DFT results

Formula; Space group; Method; Remark; Result; experiment
B2 ScRh; Pm-3m; vdW-DF3-opt2; -; E_form -1.04 eV/atom; formation enthalpy = -189 kJ/mol
rock-salt cesium fluoride; Fm-3m; DFT (PBE); -; lattice parameter a 6.118 Å; a = 6.008 Å
ottemannite Sn2S3; Pnma; HSEsol; -; calculated band-gap energy 1.21 eV; band gap = 1.14 eV (powder, optical measurement)
hexagonal close-packed zirconium; -; r2SCAN, at 300 K with vibrations; -; average volume per atom 23.6 Å3/atom; volume = 23.28 Å³/atom (diffraction)
calcium metavanadate; C2/m; HSEsol; -; average volume per atom 14.4 Å3/atom; -
LiGaSe2; Pna21; r2SCAN+D4; -; calculated smallest valence-to-conduction band separation at the same k-point 2.78 eV; band gap = 3.34 eV (single crystal, 298 K)
V4O7; P-1; DFT (PBE); -; E_form -2.33 eV/atom; formation enthalpy = -2663.6 kJ/mol (298 K)
tetragonal platinum monosulfide; -; PET-OMat (a learned potential that was trained on PBE), at its own relaxed structure and not DFT's; -; E_form -0.42 eV/atom; formation enthalpy = -83.7 kJ/mol (powder, 298 K)
NiSO4·H2O; C2/c; vdW-DF3-opt2; in its own antiferromagnetic order; net spin moment 0.00 μB per atom; -
pyrochlore yttrium dititanate; -; MS2; -; "elastic tensor component C33 356 GPa; elastic tensor component C44 104 GPa; elastic tensor component C66 104 GPa"; C44 = 97.2 GPa (at room temperature, by resonant ultrasound spectroscopy, on a single crystal)
Mo; Im-3m; SCAN; -; "orientation-averaged shear modulus G 129 GPa; isotropic Young's modulus 335 GPa; ν_iso 0.300; elastic tensor component C11 504 GPa; elastic tensor component C12 166 GPa; elastic tensor component C13 166 GPa"; shear modulus = 122.9 GPa, Young's modulus = 324 GPa (wire), Poisson's ratio = 0.307, C11 = 460 GPa (bcc, single crystal, 298 K), C12 = 176 GPa (bcc, single crystal, 298 K)
cubic SrF2; Fm-3m; revTPSS; -; "orientation-averaged shear modulus G 35.7 GPa; isotropic Young's modulus 90.9 GPa; ν_iso 0.275; elastic tensor component C11 119 GPa; elastic tensor component C12 41.3 GPa; elastic tensor component C13 41.3 GPa"; shear modulus = 35 GPa (cubic, polycrystal, 293 K), Young's modulus = 89.1 GPa (300 K, Hill average of single-crystal elastic constants), Poisson's ratio = 0.29 (cubic, 293 K, polycrystal average from single-crystal data), C11 = 124 GPa, C12 = 44.6 GPa (single crystal, 298 K, adiabatic)
calcium tungsten oxide; I41/a; PBEsol, Reuss's bound at 300 K, on the crystal relaxed again in that; -; compression modulus 76 GPa; bulk modulus = 74 GPa (scheelite, powder, ADXRD in diamond-anvil cell)
Mn4Nb2O9; P-3c1; HSE06 hybrid DFT; -; average volume per atom 11.6 Å3/atom; volume = 11.74 Å³/atom (diffraction)
siderite (FeCO3); R-3c; BEEF-vdW; -; "orientation-averaged shear modulus G 36.0 GPa; isotropic Young's modulus 96.0 GPa; ν_iso 0.334; elastic tensor component C11 177 GPa; elastic tensor component C12 96.1 GPa; elastic tensor component C13 58.9 GPa"; "shear modulus = 51 GPa (siderite, isotropic polycrystal average), Poisson's ratio = 0.32 (siderite, isotropic polycrystalline average), C11 = 229 GPa (by Brillouin spectroscopy), C12 = 112 GPa (by Brillouin spectroscopy), C13 = 75 GPa (by Brillouin spectroscopy); FeCO3 (siderite, R-3c): Young's modulus = 125 GPa (film, 298 K, average, polycrystalline corrosion scale grown on carbon steel, Vickers micro-indentation)"
ytterbium orthovanadate; I41/amd; r2SCANh; -; "lattice parameter a 7.025 Å; lattice constant c 6.220 Å"; a = 7.034, c = 6.243 Å (tetragonal)